r²SCAN+rVV10 run on AgBiTe2 in P2/m finished: V/N = 32.5 Å³/atom; vs lab value: AgBiTe2 (P-3m1): volume = 29.89 Å³/atom (diffraction)